Simulation summary

When TiRuO4 (space group Cmmm) is calculated with r2SCAN, the cell volume per atom is 11 Å^3/atom.
We ran PBE on Al2Fe15Lu2 (space group R-3m) and found that its cell volume per atom is 13 Å^3/atom.
We ran r2SCAN on BiF3 (space group Pnma) and found that its cell volume per atom is 14 Å^3/atom. As measured, BiF3 (Fm-3m) has a volume of 12.10 Å³/atom (295 K, diffraction).
We ran r2SCAN on AlRb3O3 (space group C2/m) and found that its cell volume per atom is 19 Å^3/atom.